B1 LiBr
functional: GGA-PBE
crystallographic density Dx: 3.446 g/cm3
mean nearest-neighbor separation: 2.755 Å
unit-cell parameter a: 5.511 Å
mean bond length at the Br site for 6-fold coordination: 2.755 Å
measured: density 3.47 g/cm³ (single crystal, 298 K), a = 5.49 Å (298 K)

ZrHfSrBaO6 (P4/mmm), 2 + 2 superlattice
functional: HSE06@PBE
calculated Eg: 5.24 eV

InS, ultrathin sheet, two layers, turned 180°, S over a hollow
functional: HSE06@PBE
conduction band minimum below the vacuum level: 4.48 eV

vacancy-ordered double perovskite WCs2Cl6
functional: GGA-PBEsol
average volume per atom: 29.0 Å^3/atom
measured: volume 29.87 Å³/atom (293 K, diffraction)

Ti2NbVSi3Pd (Pmm2), 1 + 1 superlattice
functional: GGA-PBEsol
electronic density of states near the Fermi level (within about 0.4 eV): 0.676 states/eV per atom

Bi2S3, ultrathin sheet
functional: revPBE+D3(BJ)
calculated Eg^dir: 1.510 eV

MgLi (P-3m1), 2 + 2 superlattice
functional: GGA-PBEsol
electronic density of states near the Fermi level (within about 0.4 eV): 0.462 states/eV per atom

MnAgO2 (P6_3/mmc)
functional: GGA-PBEsol
formation energy from the elements: -1.16 eV/atom

TaSe2, ultrathin sheet, two layers, turned 180°, Se over Ta
functional: DFT-LDA
electronic density of states near the Fermi level (within about 0.2 eV): 0.819 states/eV per atom

Lu2Au2SnGe (P3m1), 1 + 1 superlattice
functional: PET-OMAD-S (machine-learned potential)
incompressibility: 91 GPa

antiperovskite AlY3C
functional: optB88-vdW
average volume per atom: 23.2 Å^3/atom

NbZrCN (P4/mmm), 1 + 1 superlattice
functional: GGA-PBE
formation energy from the elements: -1.13 eV/atom

NiAs-type CrTe
functional: SevenNet-l3i5 (machine-learned potential)
formation energy from the elements: -0.09 eV/atom

Ta2LaCeSe2 (P4mm)
functional: SevenNet-l3i5 (machine-learned potential)
average volume per atom: 26.1 Å^3/atom

MoSeTe, ultrathin sheet, two layers, turned 180°, Te over a hollow
functional: DFT-LDA
remark: doubtful
ionization energy: 5.54 eV

L12 Co3Nb
functional: r2SCAN meta-GGA
electronic density of states near the Fermi level (within about 0.4 eV): 0.859 states/eV per atom

Ag2CuSn (Pm)
functional: r2SCAN meta-GGA
electronic density of states near the Fermi level (within about 0.4 eV): 0.249 states/eV per atom

MoWSi2C4 (P3m1), 1 + 1 superlattice
functional: PW91
electronic density of states near the Fermi level (within about 0.4 eV): 0.434 states/eV per atom

rutile SnO2
functional: HSE06 hybrid DFT
calculated Eg: 2.83 eV
measured: band gap 3.5 eV (n-type electrode)

GaAlCdS4 (I-4), 1 + 1 superlattice
functional: GGA-PBE
formation energy from the elements: -0.83 eV/atom

BiAsSe2Te, ultrathin sheet, two layers, turned 180°, Te over Se
functional: DFT-LDA
calculated Eg: 0.36 eV

BeSiCS, ultrathin sheet
functional: PBE+D3(BJ)
unit-cell parameter a: 3.212 Å
mean nearest-neighbor separation: 1.890 Å
out-of-plane distance between the outermost atoms: 3.146 Å

ZrHfN2 (P-6m2)
functional: PET-MAD-S 1.6 (machine-learned potential)
c44: 148.9 GPa
Poisson's ratio (Voigt–Reuss–Hill average): 0.193
longitudinal sound velocity vl (polycrystalline): 6.580 km s⁻¹
vt (polycrystal): 4.057 km s⁻¹
ΘD (elastic): 585.8 K

AgAl (P4/mmm), 1 + 1 superlattice
functional: WC
average volume per atom: 16.3 Å^3/atom
measured: AgAl (R-3m): volume 17.18 Å³/atom (diffraction)